{"compound": "tetragonal Fe₂AlGe", "space_group": "I4/mmm", "method": "PET-OMat-S (machine-learned potential)", "bulk modulus [GPa]": 177}
{"compound": "monoclinic Li₂CdSiS₂Se₂", "space_group": "C2", "method": "DFT-PBEsol", "bulk modulus [GPa]": 42}
{"compound": "orthorhombic IrGe", "space_group": "Pnma", "method": "DFT-r2SCAN", "bulk modulus [GPa]": 184}
{"compound": "orthorhombic Ru₂Sn₃Pb", "space_group": "Fmm2", "method": "DFT-HSE06", "bulk modulus [GPa]": 130}
{"compound": "La2Pd2In", "space_group": "P4/mbm", "method": "CHGNet 0.3.0 (machine-learned potential)", "bulk modulus [GPa]": 67, "experimental value": "bulk modulus = 48 GPa (linear compressibilities under hydrostatic pressure)"}
{"compound": "V2Al5Fe", "space_group": "Cmmm", "method": "MACE-MPA-0 (machine-learned potential)", "bulk modulus [GPa]": 117}
{"compound": "orthorhombic Cd₂LuPt", "space_group": "Cmcm", "method": "PET-OMat-S (machine-learned potential)", "bulk modulus [GPa]": 82}
{"compound": "trigonal TiNb₃CN₃", "space_group": "P3m1", "method": "PET-OMAD-S (machine-learned potential)", "bulk modulus [GPa]": 280}